DFT results

Calculations on Ag4BrCl3 [Pm-3m] with r2SCAN meta-GGA yield a cell volume per atom of 22.1 Å³ per atom. Calculations on AlBiGaScO₆ [R3, rhombohedral] with DFT (PBEsol) yield a cell volume per atom of 11.0 Å³ per atom. Calculations on Ni8Al4Bi3Sb [Cm] with DFT-LDA yield a cell volume per atom of 14.7 Å³ per atom. Measurements on CdS (P63mc) find a formation enthalpy of -148.8 kJ/mol (powder, 298 K, oxide melt drop solution calorimetry). With SCAN, we obtain for hexagonal CdS (remark: doubtful: it includes the strain energy of another functional's geometry) an E_form of -0.77 eV atom⁻¹. Calculations on a sheet of NbSe2 [P63/mmc] (4 layers) with PBE+D3(BJ) yield a mean distance to the closest neighbouring atom of 2.591 Å, a thickness between the outermost atoms of 21.74 Å and a mean interlayer distance of 6.118 Å. Calculations on the (010) surface of GeSiO4 [Cmmm] (12.3 Å film) with DFT (PBE) yield a VBM depth below vacuum of 7.75 eV. With SCAN, we obtain for a hafnium dopant on a magnesium site in C15 Zn₂Mg (1 in 8) a mean density of states in a window of roughly ±0.4 eV centred on EF of 0.294 states/eV per atom. With DFT (PBE), we obtain for the (11-20) surface of CuPt-ordered AlGaAs2 [R3m] (4.0 Å film) a VBM depth below vacuum of 5.40 eV. With PBE0@PBE, we obtain for the (010) face of SnSiO₄ [P2₁2₁2, orthorhombic] (7.4 Å film) a calculated minimum direct energy gap of 4.237 eV. Calculations on the (110) face of chalcopyrite GaCuSe₂ (5.9 Å film) with DFT (PBEsol) yield a surface energy of 0.40 J m⁻². Experimentally, the (10-10) surface of ZnO (P63mc) has an ionisation energy of 7.82 eV ((10-10) face). With DFT (PBE), we obtain for the (101̄0) face of ZnO (11.2 Å film) a VBM depth below vacuum of 5.78 eV. Calculations on Ga₅In₃P₆AsSb [Cm, monoclinic] with MACE-MPA-0 (machine-learned potential) yield a cell volume per atom of 24.4 Å³ per atom. With MACE-MPA-0 (machine-learned potential), we obtain for the (100) face of NiAgBaP₂ [I4̄m2, tetragonal] (4.1 Å film) a surface energy of 0.49 J m⁻². With r2SCAN+rVV10, we obtain for the (11-20) surface of InAl4P3As2 [R3m] (6.0 Å film) (remark: doubtful: it includes the strain energy of another functional's geometry) a surface energy of 1.04 J m⁻². With r2SCAN+D3(BJ), we obtain for a nanosheet of BiSbSTe₂ [R3m, rhombohedral] (2 layers) (remark: doubtful) a VBM depth below vacuum of 4.95 eV. With DFT (PBEsol), we obtain for Cd₁₀SSe₉ [P1, triclinic] a lattice constant a of 4.283 Å, a unit-cell edge length b of 7.419 Å and a unit cell dimension c of 17.64 Å. Calculations on the (11-20) surface of TlBiSeTe [R3m] (4.4 Å film) with DFT (PBEsol) yield a surface energy of 0.28 J m⁻². Calculations on a (001) slab of PtMo (about 10 Å thick ({10-10} on the underlying hexagonal axes), with Ge for the outermost Pt) with DFT-LDA yield a calculated band gap Eg of 0.00 eV. Calculations on the (112̄0) face of SnGe₄STe₄ [R3m, rhombohedral] (4.2 Å film) with PET-OMat-S (machine-learned potential) yield a surface energy of 0.17 J m⁻². Calculations on a manganese dopant on a lithium site in alpha-LiSiNO (1 in 8) with PBE+U yield a M_tot per cell of 4 Bohr magnetons and a maximum local spin moment of 4.032 Bohr magnetons. Calculations on the (112̄0) face of In₂PAs [P3m1, trigonal] (8.4 Å film) with HSE06@PBE yield a calculated minimum direct energy gap of 1.895 eV. Calculations on the (100) face of InSc₂YN₄ [I4̄m2, tetragonal] (6.9 Å film) with PET-OMAD-S (machine-learned potential) yield a surface energy of 1.05 J m⁻². Calculations on a niobium dopant on a tantalum site in a sheet of TaSe₂ (1 in 12) with DFT (PBEsol) yield a substitutional energy of -0.25 eV. Calculations on LiAgNb2Te6 [C2/m] with DFT (PBEsol) yield a density ρ of 7.201 g/cm3, a mean distance to the closest neighbouring atom of 2.780 Å, a lattice constant a of 15.29 Å, a unit-cell edge length b of 3.636 Å, a unit cell dimension c of 8.847 Å and a lattice parameter β (conventional cell) of 90.78 deg.